* SrMn2NAs (space group Cmcm, No. 63): r2SCAN V/N 17 A^3/atom
* Ag2HgSnSe4 (space group I-42m): BEEF-vdW V/N 30 A^3/atom [observed: Ag2HgSnSe4 (Pmn21): volume 27.13 Å³/atom (diffraction)]
* BaCaAgBi (space group F-43m, No. 216): PBEsol V/N 31 A^3/atom
* rock-salt indium(III) nitride (space group Fm-3m, No. 225), ε_biax = -0.8% in the (110) plane: optB88-vdW V/N 13 A^3/atom [observed: unstrained InN (P63mc): volume 15.39 Å³/atom (diffraction)]
* Hf6PtAl2 (space group P-62m, No. 189): SevenNet-0 (machine-learned potential) V/N 20 A^3/atom
* Sr3PBr3 (space group Pm-3m): r2SCAN+SOC V/N 34 A^3/atom
* ZrTiCu (space group P4/nmm, No. 129): MACE-MPA-0 (machine-learned potential) V/N 17 A^3/atom
* AuAgCl6 (space group R-3, No. 148): N12 V/N 25 A^3/atom
* LaVO4 (lanthanum orthovanadate) (space group I4_1/a, No. 88): HSE06 V/N 13 A^3/atom [observed: LaVO4 (P21/c): volume 13.91 Å³/atom (diffraction)]
* TaMoPtNi (space group Pmmm, No. 47): PET-OMat-S (machine-learned potential) V/N 15 A^3/atom
* FeSi (iron monosilicide) (space group P6/mmm, No. 191): TM V/N 13 A^3/atom
* InAl2GaBAs5 (space group Cm, No. 8), ε_biax = +2% in the (001) plane: HSE06 V/N 22 A^3/atom
* W3Ga (space group Pm-3n, No. 223): rSCAN V/N 15 A^3/atom
* ordered Mg0.375Zn0.625S0.875Se0.125 (space group P3m1, No. 156): PBEsol V/N 21 A^3/atom
* AgCuBi2S2Te2 (space group C2, No. 5): HSE06 V/N 30 A^3/atom
* Ga3Al2Bi3Sb2 (space group C2, No. 5), ε_biax = +2.4% in the (001) plane: SevenNet-l3i5 (machine-learned potential) V/N 33 A^3/atom
* ordered BeSe0.4Te0.6 (space group I-4m2, No. 119), pressurized to 12 GPa: HSE06 V/N 18 A^3/atom
* BaGa2O4 (barium gallate) (space group I4_1/a, No. 88): r2SCAN+D3(BJ)-ATM V/N 14 A^3/atom
* Nb6C2ON3 (space group Cm): r2SCAN V/N 12 A^3/atom
* Ba4Pb2BiAsSb2 (space group Pm, No. 6): r2SCAN0 V/N 41 A^3/atom
* YHBrI (space group P6_3mc, No. 186), pressurized to 1 GPa: r2SCAN+D3(BJ) V/N 23 A^3/atom
* CsRb2InCl4 (space group P2/m, No. 10): SCAN+rVV10 V/N 36 A^3/atom
* ordered AlP0.5As0.25Sb0.25 (space group Amm2, No. 38), ε_biax = -1.5% in the (001) plane: PBEsol V/N 23 A^3/atom
* Cs2O (cesium monoxide) (space group P4_2/mnm, No. 136): PBEsol V/N 35 A^3/atom [observed: Cs2O (R-3m): volume 33.10 Å³/atom (diffraction)]